BiSb3Te6 [Pm, no. 6] / HSEsol / calculated smallest direct gap 0.206 eV; vs lab value: BiSb3Te6 (alloy, R-3m): band gap 0.17 eV (FTIR absorption edge)
GeSiO4 (001) [P-421m, no. 113], 11.2 Å thick / PBEsol / calculated smallest direct gap 0.930 eV
Al3Sb2P (110) [Cmc21, no. 36], 12.5 Å thick / PBE / calculated smallest direct gap 1.334 eV
MgZnO2 [P-6m2], (11-20) surface, 3.5 Å film / HSE06@PBE / calculated smallest direct gap 4.294 eV; vs lab value: MgZnO2 (alloy, P63mc): band gap 4.5 eV (film)
MgCdAsCl (11-20) [P3m1, no. 156], 4.4 Å thick / r²SCAN / calculated smallest direct gap 1.855 eV
SnBiSbTe4 [C2/m] / PBE / calculated smallest direct gap 0.376 eV
monoclinic HfO2 (010), 5.2 Å thick / HSE06@PBE / calculated smallest direct gap 3.457 eV; vs lab value: bulk HfO2 (monoclinic, P21/c): smallest direct gap 5.61 eV (powder, 300 K, diffuse reflectance)
GaAlO3 (11-20) [R3c, no. 161], 4.9 Å thick / PBEsol+D3 / calculated smallest direct gap 1.877 eV; vs lab value: GaAlO3 (alloy, R-3c): band gap 6.45 eV (film, XPS energy-loss onset)
In2AsSb (11-20) [P3m1, no. 156], 9.0 Å thick / PBE / calculated smallest direct gap 0.867 eV; vs lab value: InAs0.50Sb0.50 (alloy, zinc blende, F-43m): band gap 0.11 eV (film, 5 K, magneto-infrared transmission)
ZnTe [F-43m], (110) surface, 10.7 Å film / GLLB-SC / calculated smallest direct gap 2.853 eV; vs lab value: bulk ZnTe (cubic, F-43m): band gap 2.25 eV (300 K)
ε-GaSe / HSE06@PBE / calculated smallest direct gap 1.525 eV; vs lab value: smallest direct gap 2.13 eV (ε, single crystal, 4.2 K, magneto-optical absorption)
SiO2 (100) [P21, no. 4], 13.0 Å thick / PBE0@PBE / calculated smallest direct gap 4.747 eV; vs lab value: bulk SiO2 (P42/mnm): optical gap 8.75 eV (single crystal, 290 K, optical absorption threshold)
3C-SiC / HSE06@PBE / calculated smallest direct gap 5.737 eV; vs lab value: smallest direct gap 6.0 eV (cubic, 300 K)
GeSi2 [Imm2, no. 44] / r²SCAN / calculated smallest direct gap 1.280 eV
SnGe2SeTe2 (11-20) [P3m1, no. 156], 8.4 Å thick / HSE06@PBE / calculated smallest direct gap 0.994 eV
quartz-type GeO2 (0001), 5.6 Å thick / HSE06@PBE / calculated smallest direct gap 4.012 eV; vs lab value: bulk GeO2 (hexagonal, quartz type, P3121): band gap 6.6 eV
AlSe [C2/m] / HSE06@PBE / calculated smallest direct gap 2.817 eV
AlBN2 (11-20) [R3m, no. 160], 4.3 Å thick / HSE06@PBE / calculated smallest direct gap 2.463 eV
vacancy-ordered double perovskite Cs2SnCl6 (110), 3.7 Å thick / HSE06@PBE / calculated smallest direct gap 4.522 eV; vs lab value: bulk Cs2SnCl6 (vacancy-ordered double perovskite, Fm-3m): band gap 3.9 eV
Mg2ZnS3 [P-3m1, no. 164] / revPBE / calculated smallest direct gap 2.289 eV
Cd2ZnS2Se [I-4m2], (100) surface, 8.1 Å film / r²SCAN / calculated smallest direct gap 1.945 eV
Ta2O5 [Cmmm], (010) surface, 19.5 Å film / PBEsol / calculated smallest direct gap 1.965 eV; vs lab value: bulk Ta2O5 (Amm2): band gap 4.0 eV (powder, diffuse reflectance)
alpha-PbO [P4/nmm, no. 129], 2D sheet, 3L / HSE06@PBE / calculated smallest direct gap 3.020 eV; vs lab value: bulk PbO (P4/nmm): smallest direct gap 2.84 eV (300 K, optical absorption)
SiGe (001) [Pmma, no. 51], 5.5 Å layer with hydrogen surface passivation / HSE06@PBE / calculated smallest direct gap 2.616 eV
SnHfS3 [Pnma, no. 62] / HSE06@PBE / calculated smallest direct gap 1.446 eV
ZrSSe [P3m1, no. 156] / HSE06@PBE / calculated smallest direct gap 2.277 eV
ScInN2 (11-20) [P3m1, no. 156], 7.1 Å thick / PBEsol / calculated smallest direct gap 1.441 eV
wurtzite InAs [P63mc], (10-10) surface, 14.9 Å film / vdW-DF-cx / calculated smallest direct gap 0.385 eV; vs lab value: InAs (wurtzite, P63mc): band gap 0.48 eV (nanostructure, 10 K, polarized photocurrent spectroscopy)
In5P2As2Sb [I-4m2], (100) surface, 6.5 Å film / PBE (remark: doubtful: the gap is so narrow that the bands may be crossed or inverted) / calculated smallest direct gap 0.689 eV
MgZn2S3, (010) slab, ~12 Å slab cut parallel to {110} of the cubic parent structure, with Se occupying the outermost S sites / PBE+D3(BJ) / calculated smallest direct gap 2.313 eV
Ge2Sc2SeTe4 [Cm, no. 8] / PBEsol / calculated smallest direct gap 0.896 eV
KO3Br (11-20) [R3m, no. 160], 6.0 Å thick / HSE06@PBE / calculated smallest direct gap 6.442 eV